delta-WN by DFT-PBEsol => lowest zone-centre optic mode frequency (negative when imaginary) 480.6 1/cm
stishovite (SiO2) by DFT-r2SCAN (remark: doubtful: it includes the strain energy of another functional's geometry) => ΔE relative to Cmce 121.5 meV/atom
PbCd2S3 [Cmmm], on the lattice of BaCd2S3 by DFT-PBEsol => D(E) averaged from about 0.2 eV below to about 0.2 eV above EF 0.115 states/eV per atom
ordered GaTe0.25Se0.75 [#156], -0.5% isotropic strain within the (0001) plane by PBE+D3 => calculated bandgap energy 0.5 eV
Zr4Si3Ge [P2/m] by PW91 => D(E) averaged from about 0.2 eV below to about 0.2 eV above EF 0.412 states/eV per atom
PdNi [#166] by PET-OMat-S (machine-learned potential) => ΔE relative to C2/m 33.29 meV/atom
ordered Ge0.125Si0.875 [#25], pressure: 1 GPa by GFN1-xTB (tight binding) => lowest zone-centre optic mode frequency (negative when imaginary) 90.75 1/cm
ordered Cd0.25Mg0.75S0.625Se0.375 [#156], +3% isotropic strain within the (0001) plane by PBE+D3(BJ) => calculated lowest direct bandgap 1.482 eV
LaHg2 [P6/mmm], -3% biaxial strain in the (0001) plane by DFT-PBE => lowest zone-centre optic mode frequency (negative when imaginary) 39.49 1/cm
ordered Ga0.5Al0.5As0.5Sb0.5 [#25] by DFT-PBE => atomic volume 27 Å3/atom
Co3Ni3Cd2C2 [#47] by DFT (LDA) => ΔEf 0.0 eV per atom
FePd [#166] by MACE-MPA-0 (machine-learned potential) => atomic volume 14 Å3/atom
InAl2N3 [P3m1] by DFT-PBEsol => unit-cell parameter a 3.229 Å, c-axis length 8.018 Å, volumetric mass density 4.835 g/cc, avg. NN distance rNN 1.922 Å
ordered Ba0.5Sr0.5VS3 [#187] by DFT-PBEsol (remark: doubtful: it includes the strain energy of another functional's geometry) => ΔEf -1.4 eV per atom
Sc2GaAlO6 [P-6m2], -0.8% uniaxial strain along [0001] by DFT-PBEsol => unit-cell parameter a 3.262 Å, c-axis length 11.52 Å, volumetric mass density 4.421 g/cc, avg. NN distance rNN 1.934 Å, d_min(Ga–first shell) 1.884 Å, d_max from Ga to its first coordination shell 1.954 Å
B2 CoAl by DFT-PBEsol => D(E) averaged from about 0.2 eV below to about 0.2 eV above EF 0.406 states/eV per atom, average band velocity magnitude at EF 2.956 10⁵ m/s, melting point 2207 K [expt.: melting point = 1628 °C]
ordered Hf0.25Zr0.75O2 [#115], +1.5% biaxial (001) strain at constant perpendicular cell length by DFT-PBE => avg. NN distance rNN 2.089 Å, d_min(O–first shell) 2.086 Å, d_max from O to its first coordination shell 2.092 Å
CuGaO2 [#160] by DFT-r2SCAN => D(E) averaged from about 0.2 eV below to about 0.2 eV above EF 0.362 states/eV per atom, average band velocity magnitude at EF 1.739 10⁵ m/s
ordered Cd0.5Zn0.5S0.5Se0.5 [#25] by DFT-PBE => calculated lowest direct bandgap 0.882 eV [expt.: Cd0.5Zn0.5S0.5Se0.5 (wurtzite, P63mc): band gap = 2.43 eV (film, 300 K, optical transmission)]
CdZn2PAs [#99], same cell size and shape as PbZn2PAs by DFT (LDA) => D(E) averaged from about 0.2 eV below to about 0.2 eV above EF 0.289 states/eV per atom
Bi3Fe2CoO9 [#12] by DFT-r2SCAN => magnetization M 0.0 μB/atom
ordered PbSe0.4Te0.6 [#12], +1% isotropic strain within the (001) plane by DFT-PBEsol => atomic volume 32 Å3/atom
rock salt ScP [#225] by DFT (LDA) => atomic volume 18 Å3/atom [expt.: volume = 18.74 Å³/atom (diffraction)]
Y3Sn6N11 [#100] by DFT-PBE => calculated lowest direct bandgap 0.992 eV